| Formula | Space group | lab value | Functional | Formation energy [eV/atom] |
|---|---|---|---|---|
| ReMnO₄ | P1̄ | - | r2SCAN+U | -1.93 |
| Be₂La | P6/mmm | - | DFT-PBE | 0.25 |
| pyrite-type iron diselenide | - | FeSe2 (Pnnm): formation enthalpy -108.7 kJ/mol, or -0.3755 eV/atom (powder, 298.15 K, assessed thermochemical data) | DFT (r2SCAN) | -0.27 |
| HfBeN₂ | I4̄2d | - | r2SCAN+rVV10 | -1.29 |
| Rb2MoI2Cl4 | I4/mmm | - | r2SCAN+U+rVV10 | -1.43 |
| Cs₃AsCl₆ | R3̄c | - | r2SCAN+rVV10 | -1.78 |
| VCuF₆ | P2₁/c | - | r2SCAN+U+rVV10 | -2.52 |
| Ir₂NiTa | Cmcm | - | DFT (r2SCAN) | -0.58 |
| AlB₃O₆ (aluminium metaborate) | C2 | - | DFT-PBE | -2.50 |
| BaSi2S5 | P31m | - | DFT (r2SCAN) | -1.24 |
| KAlO₂ (potassium metaaluminate) | P4₁2₁2 | KAlO2 (Pbca): formation enthalpy -1141 kJ/mol (298 K) | DFT (r2SCAN) | -2.80 |
| RaCaCO₃F₂ | P6₃/mmc | - | DFT (r2SCAN) | -3.07 |
| BaZn₂P₂O₈ | R3̄ | - | DFT (r2SCAN) | -2.48 |
| RhRuMnAs | P4/nmm | - | DFT (r2SCAN) | -0.31 |
| RhYB₄ | Pbam | - | DFT (r2SCAN) | -0.67 |
| Ni₂B₆O₁₁ | C2 | - | r2SCAN+U | -2.33 |
| AuAgLa | Pnma | - | DFT (r2SCAN) | -0.64 |
| AlNi₂LiO₄ | Cmmm | - | r2SCAN+U | -2.13 |
| Lu₃SeSF₅ | R3m | - | r2SCAN+rVV10 | -3.65 |
| Fe₂Mn₅S₈ | P4̄2m | - | DFT (r2SCAN) | -0.89 |
| LiSbSe₂ | R3̄m | - | r2SCAN+rVV10 | -0.71 |
| Al₂PbGeO₆ | R3̄ | - | r2SCAN+rVV10 | -2.46 |
| SrEuPt2P2 | P-3m1 | - | DFT (r2SCAN) | -1.29 |
| α-beryllium monoxide | - | formation enthalpy -610.9 kJ/mol (hexagonal, 293 K) | r2SCAN+rVV10 | -3.02 |